compound  symmetry  case  theory  average volume per atom [Å^3/atom]  experiment
SbOBr  P4/nmm  +4.5% biaxial strain in the (001) plane  r2SCAN+D3(BJ)  20.4  -
orthorhombic V2O5  Pmmn  -  r²SCAN  12.5  volume 12.65 Å³/atom (diffraction)